{"compound": "(10-10) TaN surface", "space_group": "P-62m", "system": "7.5 Å film", "method": "DFT-PBE", "density of states within about 0.2 eV of the Fermi level [states/eV per atom]": 0.367}
{"compound": "PtZrSi2", "space_group": "Pmc2_1", "method": "DFT-PBE", "remark": "doubtful: it includes the strain energy of another functional's geometry", "formation energy [eV/atom]": -0.6}
{"compound": "HfTiCN", "space_group": "P4mm", "system": "zirconium incorporated on the hafnium sublattice (ZrHf) (next to 4 C and 2 N), 25% Zr", "method": "optB88-vdW", "density of states within about 0.4 eV of the Fermi level [states/eV per atom]": 0.267}
{"compound": "beta-Si3N4", "space_group": "P63/m", "system": "(0001) surface, 4.3 Å film", "method": "RPBE", "ionization potential [eV]": 5.6}
{"compound": "Nb3Ga2", "space_group": "P4/mbm", "system": "(100) surface, 6.9 Å film", "method": "DFT-PBE", "density of states within about 0.2 eV of the Fermi level [states/eV per atom]": 0.910}
{"compound": "(101) In2CdSe4 surface", "space_group": "I-42m", "system": "15.9 Å film", "method": "DFT-PBE", "ionization potential [eV]": 5.8}
{"compound": "(10-10) wurtzite InAs surface", "system": "14.9 Å film", "method": "DFT (LDA)", "electron affinity [eV]": 4.6, "experiment": "InAs (F-43m): electron affinity = 4.9 eV"}
{"compound": "(11-20) Al2InScN4 surface", "space_group": "P3m1", "system": "6.6 Å film", "method": "DFT (LDA)", "calculated band gap [eV]": 1.5}
{"compound": "LaOI", "space_group": "P4/nmm", "system": "2D form, 1 layer", "method": "r2SCAN+D3(BJ)", "mean distance to the nearest neighbour [Å]": 2.756, "height between the outermost atoms [Å]": 6.188, "lattice constant a [Å]": 4.139}
{"compound": "PbHgTe2", "space_group": "R3m", "system": "sheet, 2 layers", "method": "SCAN", "electron effective mass [m_e]": 0.04}
{"compound": "BiSb3Te6", "space_group": "Cm", "system": "sheet, 1 layer", "method": "PBE+D3(BJ)", "mean distance to the nearest neighbour [Å]": 3.020, "height between the outermost atoms [Å]": 7.475, "lattice constant a [Å]": 4.264, "lattice constant b [Å]": 7.396}
{"compound": "(11-20) h-MgO surface", "system": "5.2 Å film", "method": "DFT-PBEsol", "ionization potential [eV]": 5.4, "experiment": "MgO (Fm-3m): ionisation energy = 9.1 eV (UPS)"}